Calculated properties

When ZnTi₂Sb₃ (C2/m) is calculated with r²SCAN, the D_calc is 6.69 g cm⁻³, the formation energy with respect to competing phases is 29 meV/atom, the cohesive energy (E_coh) is 3.46 eV per atom and the total DOS at the Fermi energy is 0.52 per eV per atom.
When the (11-1) surface of ZnUO4 (P2/c) is calculated with r²SCAN, the surface energy γ is 0.64 J/m^2.
When BeMg₂Te₃ (Cmc2₁) is calculated with r²SCAN+rVV10, the cell volume per atom is 29.3 Å^3/atom.
We ran r²SCAN on RhIrSi2 (P21/m) and found that its ΔEf is -0.79 eV per atom.
We ran r²SCAN+U+rVV10 on TlGd2CuO4 (P21/m) and found that its D_calc is 7.90 g cm⁻³ and its formation energy with respect to competing phases is 52 meV/atom.
When IrNaO₃ (Cmcm) is calculated with r²SCAN, the shear modulus G is 57 GPa and the Young's modulus (Y) is 146 GPa.
When Cd₃Sr₃Si₄O₁₄ (Cm) is calculated with r²SCAN, the ΔEf is -2.72 eV per atom.
When hafnium germanate (P2₁/c) is calculated with r²SCAN, the magnetic moment is 0.00 Bohr magnetons per atom.
When In₁₁Ni₉Rb₂ (R3̄m) is calculated with r²SCAN+rVV10, the shear modulus G is 31 GPa and the Young's modulus (Y) is 75 GPa.
As measured, ZrC (cubic, Fm-3m) has a formation enthalpy of -47.7 kcal/mol. When zirconium(IV) carbide (P6₃/mmc) is calculated with r²SCAN, the ΔEf is -0.90 eV per atom.
We ran the study of adsorption in HSE06 (starting from r²SCAN+rVV10's structures) on a (102)-oriented surface of GaCd₂CuTe₄ (I4̄2m) and found that its ΔE_O* (HSE06) is 1.71 eV, its ΔE_S* (HSE06) is 0.63 eV and its difference in adsorption energies (O minus S) at the HSE06 level is 1.08 eV.
When SrPbO3 (Pnma) is measured, the formation enthalpy is -949.4 kJ/mol (powder, 298.15 K, isoperibol solution calorimetry in 6M HCl). We ran r²SCAN on strontium metaplumbate (R3̄) and found that its ΔEf is -1.91 eV per atom.
When AlLuTe₃ (Pnnm) is calculated with HSE06+D3, the ΔEf is -1.00 eV per atom.
When a (100)-oriented surface of HgAg₂SiSe₂S₂ (C2) is calculated with r²SCAN, the surface energy γ is 0.26 J/m^2.
When V₈Li₇B₁₈F₂ (P3̄m1) is calculated with r²SCAN, the ΔEf is -0.91 eV per atom.
When the (105) surface of CaPd2Ga2 (I4/mmm) is calculated with r²SCAN, the surface energy γ is 1.05 J/m^2.
We ran r²SCAN on the (100) surface of Sn7Nb4O24 (P2/m) (remark: may be polar) and found that its surface energy γ is 1.34 J/m^2.
We ran r²SCAN+U+rVV10 on Cu₁₃O₁₄ (P1̄) and found that its D_calc is 6.47 g cm⁻³ and its formation energy with respect to competing phases is 49 meV/atom.
We ran r²SCAN+rVV10 on Be₂ZnS₃ (Imm2) and found that its incompressibility is 92 GPa.
When Ga₅ZnNi₆ (P3̄m1) is calculated with r²SCAN, the incompressibility is 175 GPa.
When Al₄BeB₂O₁₀ (Pc) is calculated with r²SCAN, the magnetic moment is 0.00 Bohr magnetons per atom.
We ran r²SCAN+rVV10 on Mg4PoSe3 (R3m) and found that its shear modulus G is 15 GPa and its Young's modulus (Y) is 41 GPa.
We ran r²SCAN on the (11-20) surface of Cu2SeS (P3m1) and found that its electron work function is 5.39 eV.
In experiments on AlPO4 (hexagonal, P3121), the density is 2.59 g/cm³ (298 K). When aluminium orthophosphate (P1̄) is calculated with r²SCAN+U+rVV10, the D_calc is 2.43 g cm⁻³.